{"formula": "trigonal Co2SrF6", "sg": "P-31m, trigonal", "xc": "r²SCAN+U", "local magnetic moment on Co [μ_B]": 2.65, "local magnetic moment on F [μ_B]": 0.06}
{"formula": "Ti6FeCo5", "sg": "Cmmm", "xc": "DFT (r2SCAN)", "local magnetic moment on Fe [μ_B]": 1.46}
{"formula": "CoPd8", "sg": "I4/mmm", "xc": "DFT (r2SCAN)", "local magnetic moment on Co [μ_B]": 2.36}
{"formula": "Ca2RhTiO6", "sg": "P21/c", "xc": "DFT (r2SCAN)", "local magnetic moment on Rh [μ_B]": 0.48}
{"formula": "MgSnVF6", "sg": "P-31c", "xc": "r²SCAN+U", "local magnetic moment on V [μ_B]": 2.28}
{"formula": "rhombohedral U3SrCs2Se8", "sg": "R3m, rhombohedral", "xc": "r²SCAN+rVV10", "local magnetic moment on U [μ_B]": 2.02}
{"formula": "monoclinic TlPuO5As", "sg": "C2/c, monoclinic", "xc": "DFT (r2SCAN)", "local magnetic moment on Pu [μ_B]": 3.47}
{"formula": "orthorhombic FeCoSr2O6", "sg": "Cmmm, orthorhombic", "xc": "r²SCAN+U", "local magnetic moment on Co [μ_B]": 2.49, "local magnetic moment on Fe [μ_B]": 3.35}
{"formula": "MnPtRhO6", "sg": "P-31c", "xc": "DFT (r2SCAN)", "local magnetic moment on Pt [μ_B]": 0.09, "local magnetic moment on Rh [μ_B]": 0.35}
{"formula": "monoclinic Ti2NpK3Se6", "sg": "C2/m, monoclinic", "xc": "r²SCAN+rVV10", "local magnetic moment on Np [μ_B]": 3.63, "local magnetic moment on Ti [μ_B]": 0.93}
{"formula": "SrCuRuO5", "sg": "C2/c", "xc": "r²SCAN+U", "local magnetic moment on Cu [μ_B]": -0.55, "local magnetic moment on Ru [μ_B]": 0.97}
{"formula": "C15 TiFe2", "sg": "Fd-3m", "xc": "DFT (r2SCAN)", "local magnetic moment on Ti [μ_B]": -1.05, "local magnetic moment on Fe [μ_B]": 2.49, "observed": "TiFe2 (P63/mmc): ordered moment = 1.4 μB (for Fe, the largest, on the 6h site, at 4 K)"}
{"formula": "monoclinic BaPuP2O8", "sg": "C2/m, monoclinic", "xc": "r²SCAN+U", "local magnetic moment on Pu [μ_B]": 3.54}
{"formula": "tetragonal GaNi4Mg3", "sg": "I4/mmm, tetragonal", "xc": "DFT (r2SCAN)", "local magnetic moment on Ni [μ_B]": 0.34}
{"formula": "La2Rh2O7", "sg": "Fd-3m", "xc": "DFT (r2SCAN)", "local magnetic moment on Rh [μ_B]": 0.54}
{"formula": "TlPuVO6", "sg": "C2", "xc": "r²SCAN+U", "local magnetic moment on Pu [μ_B]": 1.65}
{"formula": "tetragonal YbN2H4", "sg": "I4_1/amd, tetragonal", "xc": "DFT (r2SCAN)", "local magnetic moment on Yb [μ_B]": 0.12}
{"formula": "triclinic CoH10P4O16", "sg": "P-1, triclinic", "xc": "r²SCAN+U+rVV10", "local magnetic moment on Co [μ_B]": 2.65}
{"formula": "trigonal PaFr2F6", "sg": "P-3m1, trigonal", "xc": "DFT (r2SCAN)", "local magnetic moment on Pa [μ_B]": 0.78}
{"formula": "triclinic CrAgF6", "sg": "P-1, triclinic", "xc": "r²SCAN+U+rVV10", "local magnetic moment on Ag [μ_B]": -0.57, "local magnetic moment on Cr [μ_B]": 1.58}
{"formula": "ScMnFeSi2", "sg": "I-4m2", "xc": "DFT (r2SCAN)", "local magnetic moment on Sc [μ_B]": -0.06, "local magnetic moment on Mn [μ_B]": 2.52, "local magnetic moment on Fe [μ_B]": 1.90, "local magnetic moment on Si [μ_B]": -0.07}
{"formula": "tetragonal ScLa2Sb2", "sg": "P4/mbm, tetragonal", "xc": "r²SCAN+rVV10", "local magnetic moment on La [μ_B]": 0.08, "local magnetic moment on Sc [μ_B]": 0.26}
{"formula": "trigonal Sc2LiRb3Cl9", "sg": "P-3m1, trigonal", "xc": "r²SCAN+rVV10", "local magnetic moment on Sc [μ_B]": 0.33}
{"formula": "PuTe3", "sg": "Cmcm", "xc": "r²SCAN+rVV10", "local magnetic moment on Pu [μ_B]": 4.93}
{"formula": "orthorhombic BiSc4SbN", "sg": "Cmcm, orthorhombic", "xc": "DFT (r2SCAN)", "local magnetic moment on N [μ_B]": -0.03}
{"formula": "tetragonal PdNi15Ti4", "sg": "P4/mmm, tetragonal", "xc": "DFT (r2SCAN)", "local magnetic moment on Pd [μ_B]": 0.19}
{"formula": "orthorhombic Al11Nb4Ti9", "sg": "Cmmm, orthorhombic", "xc": "DFT (r2SCAN)", "local magnetic moment on Nb [μ_B]": -0.04}
{"formula": "monoclinic UCs2Cl2F4", "sg": "C2/m, monoclinic", "xc": "r²SCAN+U", "local magnetic moment on U [μ_B]": 1.63}
{"formula": "monoclinic PtCuCl5", "sg": "C2/c, monoclinic", "xc": "r²SCAN+rVV10", "local magnetic moment on Cu [μ_B]": 0.24}
{"formula": "trigonal VNpSrO6", "sg": "P312, trigonal", "xc": "DFT (r2SCAN)", "local magnetic moment on Np [μ_B]": 1.21, "local magnetic moment on V [μ_B]": 0.69, "local magnetic moment on O [μ_B]": -0.06}
{"formula": "orthorhombic Rh3Ru2FeTi2B2", "sg": "Pbam, orthorhombic", "xc": "DFT (r2SCAN)", "local magnetic moment on Ti [μ_B]": -0.07, "local magnetic moment on Fe [μ_B]": 3.39, "local magnetic moment on Ru [μ_B]": 0.24}
{"formula": "monoclinic NpCsGeI6", "sg": "C2, monoclinic", "xc": "r²SCAN+rVV10", "local magnetic moment on Np [μ_B]": 3.85}